DFT results

PBE+U run on Fe1 O8 P2 Sr2 (C2/m, no. 12) finished: magnetization M = 0.0 Bohr magnetons per atom
HSE06@PBE run on WMo3SSe7, sheet, -2% biaxial strain in its plane (remark: doubtful) finished: electron affinity (EA) = 3.4 eV
GGA-PBEsol run on Al2 Cu1 Ni1 (Imm2, no. 44), -0.5% uniaxial strain parallel to [001] finished: average DOS within approximately ±0.2 eV of the Fermi level = 0.379 states/eV per atom, average Fermi velocity = 6.692 10⁵ m/s, ΔE vs. the undeformed cell = 0.205 meV atom⁻¹
GGA-PBEsol run on Mn1 O2 P1 S2 (Pm, no. 6), under 8 GPa pressure finished: magnetization M = 0.3 Bohr magnetons per atom
LDA run on Cr2 Ge2 O5 (P3̄m1, no. 164) (remark: doubtful: it includes the strain energy of another functional's geometry) finished: formation energy = -1.6 eV/atom
PET-OMAD-S (machine-learned potential) run on Cd1 Hg2 Te3 (Cm, no. 8) finished: formation energy = -0.2 eV/atom
non-SCC DFTB (tight binding) run on O2 Si1 (P6₃22, no. 182) finished: atomic volume = 15 Å³ per atom; vs measured: O2 Si1 (P3221): volume = 13.03 Å³/atom (diffraction)
GGA-PBEsol run on Bi2 Fe1 O6 Ru1 (R3, no. 146), +0.8% uniaxial strain parallel to [0001] finished: average DOS within approximately ±0.2 eV of the Fermi level = 0.698 states/eV per atom, spin polarization ratio near the Fermi energy = 16.50 %, largest local spin magnetic moment μ_spin = 3.603 μ_B
GGA-PBE run on Co1 Cu3 Pt3 (Imm2, no. 44), (001) biaxial strain, ε = +2.25% finished: calculated bandgap = 0.0 eV
HSE run on Ba1 Sb2 Te4, 2D form finished: calculated direct band gap = 1.719 eV
HSE06@PBE run on Cd2SSe (P3m1), +2.4% biaxial strain in the (10-10) plane finished: calculated direct band gap = 1.208 eV
PW91 run on In3GaBi4 (Cm), on the lattice of In3GaSb4 finished: calculated bandgap = 0.0 eV
GGA-PBE run on Ba1 O6 Sr1 Ti2 (P4/mmm, no. 123), under 3 GPa pressure finished: volumetric strain = -1.717 %
PET-OMAD-S (machine-learned potential) run on As1 Nb3 P2 (Cm, no. 8), ordering with Cm symmetry, 50% of pairs unlike finished: lowest Γ-point phonon frequency excluding acoustic modes (imaginary reported as negative) = 111.4 cm-1
LDA run on Bi1 Cd1 Sb1 Sn1 (Pmm2, no. 25), (100) biaxial strain, ε = -3% finished: calculated bandgap = 0.0 eV
GGA-PBEsol run on Hf1 Nb2 O8 Ti1 (Cmm2, no. 35), (010) biaxial strain, ε = +4.5% finished: magnetization M = 0.2 Bohr magnetons per atom
GGA-PBEsol run on WSiC2 (P63mc), -3% biaxial strain in the (0001) plane finished: average DOS within approximately ±0.2 eV of the Fermi level = 0.465 states/eV per atom, half-trace of the in-plane stress tensor (compression negative) = -16.45 GPa
EAM (force field) run on gamma-TiCu (P4/nmm), +1% biaxial strain in the (100) plane, other dimensions held finished: ΔE vs. the undeformed cell = 2.029 meV atom⁻¹, half-trace of the in-plane stress tensor (compression negative) = 2.124 GPa
GGA-PBEsol run on Ge1 Si7 (Pm, no. 6) finished: atomic volume = 20 Å³ per atom
PBE+D3(BJ) run on Hf3 S4 Se2 (P3̄m1, no. 164), +0.75% [0001]/[11̄00] shear strain finished: ΔE vs. the undeformed cell = 0.048 meV atom⁻¹, shear component of the stress tensor = 0.101 GPa
r²SCAN run on Y2Sc2GaN5 (C2/m), on the lattice of Y2Sc2InN5 finished: effective mass of electrons = 0.35 m_e
r²SCAN run on Cd4HgTe5 (Imm2), +1% uniaxial strain along [100] finished: effective mass of electrons = 0.06 m_e
rigid-ion Morse (force field) run on O4 Si1 Sn1 (Pmmm, no. 47), under 10 GPa pressure finished: atomic volume = 10 Å³ per atom
r²SCAN run on Mo2 N4 W1 Zr1 (P2/m, no. 10), under 3 GPa pressure finished: length of lattice vector a = 4.983 Å, cell parameter along the b axis = 2.915 Å, lattice constant c = 5.763 Å, density = 10.38 g cm⁻³, avg. NN distance rNN = 2.177 Å, smallest first-neighbour distance of molybdenum = 2.186 Å
r²SCAN run on N1 Ti1 finished: average DOS within approximately ±0.2 eV of the Fermi level = 0.407 states/eV per atom, average Fermi velocity = 7.337 10⁵ m/s
GLLB-SC run on Ge1 S1 (R3m, no. 160) finished: calculated direct band gap = 0.473 eV; vs measured: Ge1 S1 (Pnma): smallest direct gap = 1.59 eV (single crystal, 295 K, photoreflectance)
HSE06@PBE run on LaBiAl2O6 (P42/mcm), -3% biaxial strain in the (001) plane finished: calculated direct band gap = 4.207 eV
PBE+D3(BJ) run on Ag1 Ga1 Sn1 (I4mm, no. 107), (001) biaxial strain, ε = +2% (remark: doubtful) finished: average Fermi velocity = 10.94 10⁵ m/s
r²SCAN run on Ge1 O7 Si1 Y2 (C2/m, no. 12), -3% uniaxial strain parallel to [100] (remark: doubtful) finished: mh* (harmonic average over directions) = 3.443 m_e
Stillinger-Weber (force field) run on Cd6 S5 Te1 (P3m1, no. 156), (0001) biaxial strain, ε = -0.75% finished: atomic volume = 26 Å³ per atom
HSE06@PBE run on O8 Si3 Sn1 (C2/m, no. 12), ε_biax = +2% in the (010) plane, all other strains zero finished: calculated direct band gap = 4.934 eV
PET-MAD-S 1.6+D3(BJ) (machine-learned potential) run on CuAu-ordered AlGaN₂ (P4̄m2, no. 115), (001) biaxial strain, ε = -1% (remark: without LO-TO splitting) finished: highest Γ-point phonon frequency = 717 cm-1